{"compound": "Nb₃Mo₅N₈", "space_group": "Cm", "system": "uniaxial [100] strain of +1.6%, laterally clamped", "method": "GGA-PBE", "mean distance to the closest neighbouring atom [angstrom]": 2.191, "shortest bond length from N to its first coordination sphere [angstrom]": 2.175, "first-shell N bond distance (max.) [angstrom]": 2.249}
{"compound": "Cd₄NiSe₅", "space_group": "R3m", "system": "under 2 GPa", "method": "GGA-PBEsol", "volume per atom [A^3/atom]": 25.1}
{"compound": "γ-InSe", "space_group": "R3m", "method": "PBE+D3(BJ)", "theoretical density [g/cm3]": 5.492, "mean distance to the closest neighbouring atom [angstrom]": 2.661, "lattice parameter a [angstrom]": 4.037, "unit-cell edge length c [angstrom]": 24.90, "shortest interatomic distance involving In [angstrom]": 2.660, "lab value": "density = 5.59 g/cm³ (rhombohedral), a = 4.002, c = 24.961 Å (gamma polytype, rhombohedral, X-ray diffraction)"}
{"compound": "CoPdSi₂", "space_group": "P2₁", "method": "r²SCAN", "volume per atom [A^3/atom]": 12.2}